{"compound": "Zr4Pd2O", "space_group": "Fd-3m", "method": "DFT-r2SCAN", "convex hull distance ΔE_hull [meV per atom]": 2, "electronic density of states at the Fermi level N(E_F) [per eV per atom]": 0.65, "unrenormalized Sommerfeld coefficient γ_0 [mJ/(mol K²)]": 10.71, "experimental value": "Sommerfeld coefficient = 32.48 mJ/(mol K²) (from the heat capacity, on a polycrystal)"}
{"compound": "Ba4Pd2Zn3 intermetallic", "space_group": "C2/m", "method": "DFT-r2SCAN", "convex hull distance ΔE_hull [meV per atom]": 64, "electronic density of states at the Fermi level N(E_F) [per eV per atom]": 0.62, "unrenormalized Sommerfeld coefficient γ_0 [mJ/(mol K²)]": 13.14}
{"compound": "Sr5NbN4F2", "space_group": "Amm2", "method": "DFT-r2SCAN", "convex hull distance ΔE_hull [meV per atom]": 72, "cohesive energy [eV atom⁻¹]": 4.84}
{"compound": "K3NpSb2Te6", "space_group": "C2/m", "method": "r2SCAN+rVV10", "convex hull distance ΔE_hull [meV per atom]": 6}